DFT results

Calculations on AlB<sub>3</sub>N<sub>3</sub>P (space group R3m, rhombohedral) with DFT (r2SCAN) yield a cell volume per atom of 8.5 Å3/atom. With DFT (r2SCAN), we obtain for TiV2Mo (space group Fm-3m) (remark: doubtful) a ρ(300 K) of 42.2 uOhm cm. Calculations on D022-GaMn<sub>3</sub> with MACE-MPA-0 (machine-learned potential) yield an E<sub>f</sub> of -0.06 eV per atom. With optB88-vdW, we obtain for SrBa2Zn2Ga2 (space group R-3m) a calculated bandgap of 0.00 eV. With vdW-DF, we obtain for AlIn<sub>5</sub>P<sub>5</sub>As (space group P3m1, trigonal) (remark: doubtful: it includes the strain energy of another functional's geometry) an E<sub>f</sub> of -0.28 eV per atom. With PET-OMat-S (machine-learned potential), we obtain for rhombohedral NbKO<sub>3</sub> a cell volume per atom of 13.7 Å3/atom. Experimentally, NbKO3 (P4mm) has a volume of 12.98 Å³/atom (diffraction). Calculations on Al<sub>2</sub>SrS<sub>2</sub>Se<sub>2</sub> (space group Cccm, orthorhombic) with rMGGAC yield a hole effective mass m<sub>h</sub>* harmonically averaged over directions of 0.835 m_0. With OFR2, we obtain for NbSe<sub>2</sub> (space group P4<sub>2</sub>/mnm, tetragonal) (at a pressure of 2.5 GPa) a cell volume per atom of 22.4 Å3/atom. When NbSe2 (P-6m2) at ambient pressure is measured, the volume is 22.24 Å³/atom (diffraction). Calculations on NbAg<sub>3</sub>Se<sub>3</sub>Te (space group R3m, rhombohedral) with WC yield an effective mass of electrons of 1.17 m_0. With r²SCAN+D3(BJ)-ATM, we obtain for V<sub>2</sub>LuYO<sub>8</sub> (space group I-4, tetragonal) a hole effective mass m<sub>h</sub>* harmonically averaged over directions of 2.149 m_0. Calculations on Zn<sub>3</sub>MgSTe<sub>3</sub> (space group Amm2, orthorhombic) with LAK (remark: doubtful: it includes the strain energy of another functional's geometry) yield an E<sub>f</sub> of -0.72 eV per atom. With DFT (r2SCAN), we obtain for PbInSb<sub>2</sub> (space group R-3m, rhombohedral) a lowest optical phonon frequency at Γ (imaginary shown as negative) of 65.41 cm⁻¹. Calculations on Ru2Al3 (space group I4/mmm) (-4.5% biaxial strain in the (110) plane, other dimensions held) with OFR2 yield a DOS within ~0.2 eV of E<sub>F</sub> of 0.232 states/eV per atom, a strain energy E<sub>s</sub> of 94.72 meV per atom and a mean in-plane stress (negative in compression) of -27.68 GPa. With DFT-PBEsol, we obtain for GaRb<sub>3</sub>P<sub>2</sub>O<sub>8</sub> (space group C2/m, monoclinic) a lowest optical phonon frequency at Γ (imaginary shown as negative) of 53.31 cm⁻¹, a ⟨ε<sub>∞</sub>⟩ of 2.944 and a n<sub>avg</sub> (long-wavelength limit, mean over directions) of 1.716. With PET-OMat-S (machine-learned potential), we obtain for CdSiN<sub>2</sub> (space group I-42d, tetragonal) (at a pressure of 5 GPa) a cell volume per atom of 11.8 Å3/atom. Calculations on InNi<sub>2</sub>CoSb (space group P3m1, trigonal) with DFT-PBEsol (remark: without LO-TO splitting) yield a highest phonon wavenumber at q = 0 (without LO–TO splitting) of 299 cm⁻¹.